## BaIn2O4 (space group P21/m), (100)-plane biaxial strain: -1.6%
revTPSS results
calculated band-gap energy: 2.39 eV
measured: unstrained BaIn2O4 (monoclinic, P21/c): band gap 2.8 eV (powder, diffuse reflectance)

## ordered Sr0.8Ba0.2S (space group I4/mmm)
DD-PBE0 results
calculated band-gap energy: 3.72 eV

## Al5NAs2Sb2 (space group Cm), at p = 2 GPa
r²SCAN results
calculated band-gap energy: 0.00 eV

## B7NP6 (space group I-4m2), +3% biaxial strain in the (001) plane
optB88-vdW results
calculated band-gap energy: 0.67 eV

## ordered GeSe0.5Te0.5 (space group Cm), biaxially strained by +3% in the (001) plane, cell otherwise fixed
r²SCAN0 results
calculated band-gap energy: 1.52 eV

## NbMoCr3C2 (space group Cm)
HSE06 results
calculated band-gap energy: 0.00 eV

## Fe3Al2Si (space group P-3m1), (0001)-plane biaxial strain: +2%
r²SCAN results
remark: doubtful
calculated band-gap energy: 0.00 eV

## CdHg2Zn2Se5 (space group R3m), keeping the CdHg2Zn2S5 lattice
r²SCAN results
calculated band-gap energy: 0.44 eV

## V3Ag2 (space group I4/mmm), keeping the Ti3Ag2 lattice
HSE06 results
calculated band-gap energy: 0.00 eV

## Na2AgTl3S6 (space group C2/m), (001)-plane biaxial strain: +1.5%
HSE06 results
calculated band-gap energy: 0.95 eV

## NiAlSn (space group F-43m)
LDA results
calculated band-gap energy: 0.00 eV

## cubic potassium cadmium trifluoride, keeping the RbCdF3 lattice
PBEsol+D3(BJ) results
calculated band-gap energy: 2.89 eV

## CoPb2 (space group C2/m)
HSE03 results
remark: doubtful: it relaxed to a cell whose proportions differ from the given one's by over 8%
calculated band-gap energy: 0.00 eV

## Co2Ni2CuAl5 (space group P2/m)
PBEsol results
calculated band-gap energy: 0.00 eV

## L12 PdCu3 (space group Pm-3m), -1% uniaxial strain along [001]
LDA (VWN) results
calculated band-gap energy: 0.00 eV
measured: unstrained PdCu3 (Fm-3m): band gap 0 eV (a metal, no gap)

## La2HfRh4Si3 (space group P-4m2), keeping the La2HfRh4Ge3 lattice
BEEF-vdW results
calculated band-gap energy: 0.00 eV

## NbWCoCu (space group Pmm2), keeping the NbWIrCu lattice
r²SCAN results
calculated band-gap energy: 0.00 eV

## BaCaBiBr (space group R-3m), under uniaxial strain of -4.5% in the [1-100] direction, other dimensions fixed
LDA (VWN) results
calculated band-gap energy: 1.68 eV

## SrCaAg2AsP (space group P-3m1), (0001)-plane biaxial strain: +3%
PBEsol0 results
calculated band-gap energy: 0.97 eV

## Rb2ZnSnTe4 (space group I-42m), uniaxial strain ∥ [001]: -1.5%
GLLB-SC results
calculated band-gap energy: 1.68 eV

## RbAuS2O8 (space group P-1)
PBEsol results
calculated band-gap energy: 1.91 eV

## La6Co2Pd (space group P-31c)
BEEF-vdW results
calculated band-gap energy: 0.00 eV

## Cd3Y4Fe2 (space group P2/m), keeping the Mg3Y4Fe2 lattice
PBEsol results
calculated band-gap energy: 0.00 eV

## Ga6NP5 (space group P3m1), (0001)-plane biaxial strain: +1%
r²SCAN results
remark: doubtful: the gap is so narrow that the bands may be crossed or inverted
calculated band-gap energy: 0.02 eV